DFT results

monoclinic K2Sn3Te5 (space group C2/m, monoclinic), (100) surface plane, 20.4 Å thick by BEEF-vdW -> theoretical band gap 0.22 eV
rhombohedral PtS2 (space group R-3m, rhombohedral), two-dimensional crystal, 3-layer by HSE06+D3 -> theoretical band gap 1.81 eV; vs measured: PtS2 (1T layered, P-3m1): band gap = 1.03 eV (few layers, film, 3.8 nm, 77 K, STS)
monoclinic NbPtS2Se2 (space group Pm, monoclinic), two-dimensional crystal, 1 ML by HSE06+D3(BJ) -> theoretical band gap 0.00 eV
triclinic Ca2CrN3 (space group P-1, triclinic) by HSE06 -> theoretical band gap 2.05 eV
tetragonal Tl2MnSnTe4 (space group I-42m, tetragonal), (100) surface plane, 4.2 Å thick by HSE06 (remark: not the ground state) -> theoretical band gap 1.14 eV
TaPd2Zn, (110)-oriented film, thickness ~8 Å, Co replacing the outermost Pd atoms by HSE06 -> theoretical band gap 0.00 eV
tetragonal Ba2HfO4 (space group I4/mmm, tetragonal), (001) surface plane, 20.0 Å thick by r2SCAN+D3(BJ) (remark: doubtful: the cell, or its vacuum, may be too small for this result) -> theoretical band gap 3.27 eV
orthorhombic Y3RhPd2In2Sn (space group Amm2, orthorhombic), (010) surface plane, 6.6 Å thick by r2SCAN -> theoretical band gap 0.00 eV